{"formula": "Be3P2Se2(102) surface", "sg": "I41/amd, no. 141", "xc": "r²SCAN+rVV10", "remark": "may be polar", "surface energy [J/m2]": 1.03}
{"formula": "TaHgS2", "sg": "P63/mmc, no. 194", "case": "start: r²SCAN", "xc": "G0W0 from r²SCAN", "lifetime of electrons at 2 eV by G0W0 [fs]": 15.9, "inelastic mean free path of electrons at 2 eV by G0W0 [nm]": 10.3, "lifetime of holes at 2 eV by G0W0 [fs]": 3.8, "inelastic mean free path of holes at 2 eV by G0W0 [nm]": 1.2, "inelastic mean free path of electrons at 5 eV by G0W0 [nm]": 0.7}
{"formula": "Li2SiO3", "sg": "Cmc21, no. 36", "xc": "r2SCAN", "density [g/cm³]": 2.55, "energy above competing phases [meV/atom]": -42, "cohesive energy [eV/atom]": 5.46, "measured": "density = 2.52 g/cm³ (298 K)"}
{"formula": "Fe5Ga10Ge", "sg": "P2/m", "xc": "r2SCAN", "volume [Å³/atom]": 15.5}
{"formula": "V5Sc3N", "sg": "P4/mmm, no. 123", "xc": "r2SCAN", "formation energy [eV/atom]": -0.41}
{"formula": "KBa4Be2Ti2B6O18ICl2", "sg": "P42nm", "xc": "r2SCAN", "density [g/cm³]": 3.93, "cohesive energy [eV/atom]": 6.18}
{"formula": "InO", "sg": "I4/mmm, no. 139", "case": "temperature: 300, mass of: O, mass: 64.0", "xc": "Boltzmann equation in r²SCAN, with O's mass set to 64", "mean lattice thermal conductivity at 300 K by the Boltzmann equation in r2SCAN, with one element's mass changed [W/(m K)]": 18.29, "lattice thermal conductivity in its best direction at 300 K by the Boltzmann equation in r2SCAN, with one element's mass changed [W/(m K)]": 20.37, "lattice thermal conductivity in its worst direction at 300 K by the Boltzmann equation in r2SCAN, with one element's mass changed [W/(m K)]": 14.11, "ratio of the best direction's lattice thermal conductivity to the worst's at 300 K by the Boltzmann equation in r2SCAN, with one element's mass changed": 1.44, "mean lattice thermal conductivity with one isotope of each element at 300 K by the Boltzmann equation in r2SCAN, with one element's mass changed [W/(m K)]": 18.30, "mean width of the phonons, as a share of their frequency, at 300 K by the Boltzmann equation in r2SCAN, with one element's mass changed [%]": 1.41}
{"formula": "ZnCdBr4", "sg": "I41cd, no. 110", "xc": "HSE06", "calculated least direct gap [eV]": 4.14}
{"formula": "ZrGe2N4", "sg": "R-3m, no. 166", "case": "wavelength: 355, thickness: 2000, diameter: 50, bias: 3, gap: HSE06, bands: semilocal", "xc": "AMSET (on r²SCAN's bands)", "mobility of electrons in the photodiode [cm²/(V s)]": 314.1, "mobility of holes in the photodiode [cm²/(V s)]": 53.4}
{"formula": "γ-CuI", "sg": "F-43m, no. 216", "xc": "r²SCAN+rVV10", "formation energy [eV/atom]": -0.17, "measured": "formation enthalpy = -67.8 kJ/mol, or -0.351 eV/atom (marshite, 298 K)"}
{"formula": "A15 V3Si", "xc": "r2SCAN", "shear modulus [GPa]": 87, "Young's modulus [GPa]": 228, "measured": "Young's modulus = 213 GPa (ultrasonic)"}
{"formula": "AgSi2P3", "sg": "Imm2", "case": "(100) surface", "xc": "r²SCAN+rVV10", "ionization energy [eV]": 5.36}